The (11-20) facet of Ni2AgCuAl6 (P3m1, No. 156) (8.2 Å film) was studied in r²SCAN, where its average distance from each atom to its closest neighbor equals 2.419 angstrom, its vertical distance between the film's topmost and bottommost nuclei equals 6.593 angstrom and its shortest interatomic contact equals 2.351 angstrom.

Within PBEsol, the (100) surface of KP (P212121) (6.0 Å film) is found to have a surface energy γ of 0.32 J m⁻².

Within HSE06, RuPtNi2Al4 (P4mm, No. 99) is found to have a theoretical electronic band gap of 0.00 eV.

Within HSE06, Sc8Ag3AuHg2Al2 (Cm, No. 8) is found to have a theoretical electronic band gap of 0.00 eV.

Within HSE06, the (010) surface of V3Mo (Cmcm) (16.8 Å film) is found to have a theoretical electronic band gap of 0.00 eV.

The (0 1 0) facet of MgHgS2 (Cm, No. 8) (9.4 Å film) was studied in PBEsol (remark: doubtful: the cell's symmetry or starting geometry may have kept it from a lower structure), where its valence band maximum below the vacuum level equals 5.81 eV.

The (101) surface of WFe5Al4 (P4/mmm) (5.6 Å film) was studied in HSE06, where its theoretical electronic band gap equals 0.00 eV.

Within HISS, a (0001)-oriented film of Fe7Ni2 (about 7 Å thick ({111} on the underlying cubic axes), with Ru for the outermost Fe) is found to have a theoretical electronic band gap of 0.00 eV.

Within N12, PtCu5Ni (P1, No. 1) is found to have an electronic density of states near the Fermi level (within about 0.4 eV) of 0.474 states/eV per atom.

Within r²SCAN, the (11-20) facet of YbCuSb (P6_3mc, No. 186) (6.7 Å film) (remark: doubtful: it includes the strain energy of another functional's geometry) is found to have a surface energy γ of 1.05 J m⁻².

Within LDA, the (11-20) facet of Cd4ZnS5 (R3m, No. 160) (6.1 Å film) is found to have an E_vac − E_CBM of 4.18 eV.

Within PBEsol, Cr2Pd5Pt (I4/mmm, No. 139) (remark: not the ground state) is found to have a magnetocrystalline anisotropy energy per unit volume (positive values favor an easy axis) of 3.961 MJ/m³, an orbital contribution to the magnetic moment of the most magnetic element of 0.059 Bohr magnetons, an energy of mixing ΔE_mix (reference states: CrPt3 and CrPd3, both in space group Pm-3m) of -9.614 meV/atom, a ν (Hill average) of 0.307, a polycrystalline longitudinal sound velocity of 5.193 km/s and a transverse wave speed cT in a polycrystalline solid of 2.739 km/s.

Within r²SCAN, Ca3PtPd2Ni6 (C2/m, No. 12) is found to have an a-axis lattice constant of 8.711 angstrom, a cell length b of 5.030 angstrom and a cell length c of 8.980 angstrom.

A 2D sheet of ZrSe2 (P-6m2, No. 187) (1 layer) was studied in HSE03, where its E_vac − E_CBM equals 5.49 eV. In experiments on ZrSe2 (P-3m1), the electron affinity is 5.02 eV ((001) face, photoemission threshold minus known band gap).

Within r²SCAN, the (110) surface of MnCo3Al4 (P4/mmm) (4.0 Å film) is found to have a theoretical electronic band gap of 0.00 eV.

Within r²SCAN, the (11-20) facet of RbLiTeCl6 (P312, No. 149) (9.9 Å film) is found to have a surface energy γ of 0.24 J m⁻².